When the (110) surface of half-Heusler ZrPdGe (F-43m) is calculated with r²SCAN+rVV10, the γ<sub>surf</sub> is 2.25 J/m².
We ran r2SCAN on Na<sub>2</sub>Mg<sub>5</sub>Al<sub>18</sub>O<sub>32</sub>F<sub>2</sub> (R3m) and found that its ρ is 3.22 g cm⁻³, its ΔE vs. competing phases is 31 meV atom⁻¹ and its cohesive energy of the solid is 6.07 eV/atom.
We ran HSE06 on Mg2RhAgSb2 (P-42m) and found that its calculated bandgap energy is 0.00 eV.
When VCoSi (Pnma) is calculated with a learned potential, on slabs that it relaxed and DFT didn't, the average surface energy of the equilibrium crystal shape from slabs relaxed with a machine-learned potential rather than DFT is 2.96 J/m², the relative area of the predominant {hkl} family on the equilibrium crystal shape (ECS), from MLIP-optimized slabs without DFT reoptimization is 33 %, the equilibrium morphology flatness from MLFF-optimised slabs without DFT re-optimisation is 1.01, the equilibrium morphology elongation (slabs optimised with an ML potential, not with DFT) is 1.01 and the sphericity Ψ of the Wulff construction from slabs optimized with a machine-learned interatomic potential and not with DFT is 0.96.
We ran HSE06 on Cs9AsTe3 (P2/m) and found that its calculated smallest valence-to-conduction band separation at the same k-point is 0.81 eV and its calculated band gap with SOC is 0.80 eV.
We ran r2SCAN on A15 Nb<sub>3</sub>Ir(310) surface and found that its γ<sub>surf</sub> is 2.84 J/m².
When MgNiTe (F-43m) is calculated with r²SCAN+rVV10, the bulk elastic modulus is 91 GPa.
We ran r2SCAN on Zr<sub>2</sub>TaSi (P4<sub>2</sub>/n) and found that its bulk elastic modulus is 140 GPa.
When Zn<sub>8</sub>In<sub>2</sub>O<sub>11</sub> (Immm) is calculated with r2SCAN, the hydrogenic donor binding energy is 11.2 meV, the donor Bohr radius is 37.2 Å and the static relative permittivity ε<sub>r</sub> screening a point charge is 17.7.
When MnSn2O5 (Cmcm) (ion: Cu, by: interstitial, directions: 1) is calculated with HSE06 (on a learned potential's structures, which DFT didn't relax again where its forces were small, with any size correction from that potential's own relaxations, and in HSE06's lattice), the HSE06 migration barrier of interstitial Cu along the lowest-energy path is 1.38 eV.
We ran r²SCAN+rVV10 on Pd5Pt3As16 (R-3) and found that its bulk elastic modulus is 139 GPa.
When the (01-12) surface of Ni4Ga3Si (R3) (no spin) is calculated with r2SCAN, the γ<sub>surf</sub> is 1.63 J/m².
When K<sub>5</sub>LaBi<sub>4</sub>Te<sub>10</sub> (C2/m) is calculated with HSE06, the calculated bandgap energy is 2.04 eV.
We ran r2SCAN on PbCdTeO<sub>6</sub> (P-31c) and found that its bulk elastic modulus is 140 GPa.
When KMoO<sub>3</sub> (Pm-3m) is calculated with r2SCAN (remark: the magnetic order is undecided), the lowest energy among non-FM spin configurations, referenced to FM is 0.0 meV per magnetic atom.
We ran r²SCAN+U on Fe4Sb2O9 (P321) and found that its elastic shear modulus is 24 GPa and its tensile modulus is 60 GPa.
When FeNb<sub>2</sub>O<sub>6</sub> (iron(II) niobate) (P4<sub>2</sub>/mnm) is calculated with r²SCAN+U, the V/N is 11.6 Å³ per atom. In the lab, FeNb2O6 (Pbcn) shows a volume of 11.47 Å³/atom (diffraction).
We ran r2SCAN on Co8Pt3 (C2/m) and found that its maximum local magnetic moment is 2.09 μB, its saturation magnetization is 1.42 T, its magnitude of the spin polarisation of the Fermi-level density of states is 71 % and its lowest energy among non-FM spin configurations, referenced to FM is 63 meV per magnetic atom.
When Ni<sub>2</sub>ZnSi (P4/mmm) is calculated with r2SCAN, the magnetic moment is 0.00 μ_B/atom.
When TiIr15 (Im-3m) (no spin) is calculated with r2SCAN, the ρ is 21.37 g cm⁻³, the cohesive energy of the solid is 7.13 eV/atom and the DOS at E<sub>F</sub> is 0.833 per eV per atom.
When Gd<sub>12</sub>Al<sub>16</sub>Hf<sub>3</sub>O<sub>48</sub> (R-3) is calculated with r2SCAN (remark: the magnetic order is undecided), the magnetic moment is 0.00 μ_B/atom.
When UO<sub>2</sub>(SeO<sub>4</sub>) (uranyl selenate) (P2<sub>1</sub>/c) is calculated with HSE06, the calculated smallest valence-to-conduction band separation at the same k-point is 4.41 eV and the calculated band gap with SOC is 4.09 eV.
We ran r²SCAN+rVV10 on LaC<sub>4</sub> (C2/m) and found that its V/N is 12.6 Å³ per atom.
When Cu<sub>16</sub>Cd<sub>8</sub>Sn<sub>7</sub>MoTe<sub>24</sub>Se<sub>7</sub>Br (Cm) is calculated with r²SCAN+rVV10, the elastic shear modulus is 18 GPa and the tensile modulus is 49 GPa.
When SnClF3 (I41/a) is calculated with r2SCAN, the bulk elastic modulus is 6 GPa.
We ran r2SCAN on Ca<sub>2</sub>Ni<sub>17</sub> (R-3m) and found that its ΔE<sub>f</sub> is -0.04 eV/atom.
When KBa2AlO4 (Pnma) is calculated with r2SCAN, the bulk elastic modulus is 67 GPa.
When NaLi<sub>8</sub>Co<sub>12</sub>Al<sub>15</sub> (Cmmm) is calculated with r2SCAN, the bulk elastic modulus is 60 GPa.
We ran r2SCAN on the (101) face of Ca<sub>2</sub>NF (calcium nitride fluoride) (I4<sub>1</sub>/amd) (remark: about 0.7 eV more on a face of like energy) and found that its semilocal ionization energy is 2.13 eV and its CBM depth below vacuum (semi-local functional) is -0.08 eV.
When ordered Mg<sub>0.5</sub>Zn<sub>0.5</sub>O (P4/mmm) is calculated with DD-RSH-CAM with spin-orbit coupling, the offset of the lowest direct gap above the band gap calculated with DD-RSH-CAM is 0.91 eV.
When SrCu<sub>2</sub>SiSe<sub>4</sub> (P2<sub>1</sub>2<sub>1</sub>2) is calculated with r²SCANh, the ΔE<sub>f</sub> is -0.90 eV/atom.
When Ba<sub>2</sub>LuSi<sub>2</sub>O<sub>2</sub>S<sub>4</sub>F<sub>3</sub> (P4/mmm) is calculated with HSE06, the calculated smallest valence-to-conduction band separation at the same k-point is 4.05 eV and the calculated band gap with SOC is 4.01 eV.